DFT results

r2SCAN predicts that ordered ZnS0.5Se0.5 in R3m (at 3 GPa) has a mean electron effective mass of 0.17 m_e. GW (G0W0@r²SCAN) gives 3C-SiC in F-43m a calculated band gap of 2.4 eV. In the lab, it shows a band gap of 2.2 eV (3C, bulk). LDA predicts that Bi2Se2Te in Pm (remark: doubtful: the gap is so narrow that the bands may be crossed or inverted) has a calculated band gap of 0.1 eV. Experimentally, Bi2Se2Te (alloy, R-3m) has a band gap of 0.25 eV (ARPES at 10-80 K). PBEsol+SOC gives Na2Hg2GeSn in P-6m2 a lowest optical phonon at the zone centre (negative if imaginary) of -46.17 cm⁻¹. r2SCAN gives CoPdAu2Sn4 in C2/m ((100) in-plane biaxial strain of -2.4%) a density of states within about 0.2 eV of the Fermi level of 0.505 states/eV per atom, an energy relative to the unstrained cell of 13.51 meV/atom and a mean in-plane stress, positive in tension of -4.177 GPa. SCAN+rVV10 gives Pd4AgAu2 in C2/c a density of states within about 0.4 eV of the Fermi level of 1.022 states/eV per atom. PBEsol gives SrMoW5S8 in P1 (at 5 GPa) a volume of 17 Å³/atom. HSE06 gives YScN2 in R-3m a calculated band gap of 1.0 eV. PBEsol+DMFT gives Sn2Mn3S3Se2 in R3m (lattice parameters set to Sn2Cd3S3Se2 values) a largest lasting moment of a d shell in the paramagnet of 4.524 μB and a largest instantaneous moment of a d shell of 4.566 μB. LDA gives NbTa2Fe3 in P4/mmm a volume of 13 Å³/atom. PBEsol+DMFT predicts that TaMnCu6 in P4/mmm (lattice parameters set to TaMnNi6 values) has a largest lasting moment of a d shell in the paramagnet of 3.338 μB and a largest instantaneous moment of a d shell of 3.494 μB. PBEsol gives BaMgAg2Al in F222 (ordered variant in I-4m2) a calculated band gap of 0.0 eV. LDA predicts that YBi in Pm-3m has a formation energy of -0.7 eV/atom. Experiment gives YBi (NaCl type, Fm-3m) a formation enthalpy of -44 kcal/mol, or -0.954 eV/atom. PBEsol gives YIn5AlN7 in R3m a volume of 12 Å³/atom. AM05 predicts that Mg6Ag2Ga in P-3m1 (remark: doubtful: it includes the strain energy of another functional's geometry) has a formation energy of -0.1 eV/atom. SevenNet-l3i5 (machine-learned potential) gives GeSb2Se2Te2 in R-3m a formation energy of 0.0 eV/atom.